{"formula": "CeCuGe", "sg": "P63/mmc", "case": "-0.8% biaxial strain in the (0001) plane", "experimental value": "unstrained CeCuGe (P63/mmc): volume = 21.15 Å³/atom (diffraction)", "xc": "DFT-r2SCAN", "mean atomic volume [Å³/atom]": 21.0}
{"formula": "KAgSnCl6", "sg": "P312", "xc": "DFT-r2SCAN", "mean atomic volume [Å³/atom]": 30.0}
{"formula": "Pb4ZnS5", "sg": "R-3m", "xc": "PET-MAD-S 1.6 (machine-learned potential)", "mean atomic volume [Å³/atom]": 24.4}
{"formula": "AgYZn4", "sg": "P6/mmm", "xc": "MACE-MPA-0 (machine-learned potential)", "mean atomic volume [Å³/atom]": 18.0}
{"formula": "cadmium(II) selenide (CdSe)", "sg": "Fm-3m", "case": "biaxially strained by +2% in the (001) plane", "experimental value": "unstrained CdSe (P63mc): volume = 28.05 Å³/atom (diffraction)", "xc": "DFT-HSE06", "mean atomic volume [Å³/atom]": 23.6}
{"formula": "BaSn3Te4", "sg": "Pm-3m", "xc": "DFT-r2SCAN", "mean atomic volume [Å³/atom]": 35.7}
{"formula": "Cs2ScAlTe4", "sg": "C2", "case": "+2% biaxial strain in the (001) plane", "xc": "DFT-r2SCAN", "mean atomic volume [Å³/atom]": 45.3}
{"formula": "Rh2Sn3Ge", "sg": "Fmm2", "xc": "BEEF-vdW", "mean atomic volume [Å³/atom]": 19.6}
{"formula": "MgHg2ZnTe4", "sg": "R3m", "xc": "r2SCAN+rVV10+SOC", "mean atomic volume [Å³/atom]": 32.6}
{"formula": "Pt3Cd2Cu", "sg": "P-3m1", "xc": "r2SCAN+SOC", "mean atomic volume [Å³/atom]": 15.9}
{"formula": "CaZn2SiGe", "sg": "Cmcm", "xc": "PET-MAD-S 1.6 (machine-learned potential)", "mean atomic volume [Å³/atom]": 18.5}
{"formula": "PdAu5", "sg": "Cmmm", "xc": "DFT-HSE06", "mean atomic volume [Å³/atom]": 17.1}
{"formula": "Tl2AsBi", "sg": "I-42d", "xc": "DFT-PBEsol", "mean atomic volume [Å³/atom]": 34.9}
{"formula": "NbSi4C5", "sg": "I-4", "xc": "DFT-HSE06", "mean atomic volume [Å³/atom]": 11.0}
{"formula": "Sn2Ge3Si3", "sg": "Cm", "xc": "DFT-HSE06", "mean atomic volume [Å³/atom]": 24.5}
{"formula": "GaAl3P3Sb", "sg": "R3m", "xc": "GFN1-xTB (tight binding)", "mean atomic volume [Å³/atom]": 22.5}